First-principles data

Task: estimate the OFR2 result for TiFe (Pm-3m).
Answer: Ti spin magnetic moment ms 0.00 μB and Fe spin magnetic moment ms 0.00 μB

Q: What does HSE06+D3 give for PbCl2-type barium diiodide?
A: The theoretical minimum vertical gap between the valence and conduction bands is 4.10 eV.

Q: What does PBE0 give for orthorhombic samarium orthochromite?
A: The Debye temperature θD is 558 K.

Task: estimate the vdW-DF3-opt2 result for GdFe3(BO3)4 (R32).
Answer: theoretical band gap Eg 0.96 eV

Task: estimate the revPBE result for indium sesquitelluride (Imm2).
Answer: E_form -0.34 eV atom⁻¹
As measured, In2Te3 (cubic, F-43m) has a formation enthalpy of -191 kJ/mol.

Q: What does r2SCAN+rVV10 give for zirconium(III) iodide (Pmmn)?
A: The a is 6.627 Å, the lattice parameter b is 12.664 Å and the c is 7.317 Å.
In experiments on it, a = 6.679, b = 12.594, c = 7.292 Å (293 K, diffraction, on the paper's own axes).

Task: estimate the BLYP result for rock-salt TaC (Fm-3m).
Answer: bulk elastic modulus 299 GPa
When TaC (Fm-3m) is measured, the bulk modulus is 283 GPa (rock salt, single crystal, from measured single-crystal elastic constants).

Task: estimate the G0W0 from r2SCAN, plus r2SCAN's shift by spin-orbit coupling result for demicheleite-(I) (bismuth thioiodide) (Pnma) (on the r2SCAN+rVV10 structure).
Answer: theoretical minimum vertical gap between the valence and conduction bands 1.93 eV
As measured, it has a smallest direct gap of 1.63 eV (room-temperature photoluminescence peak).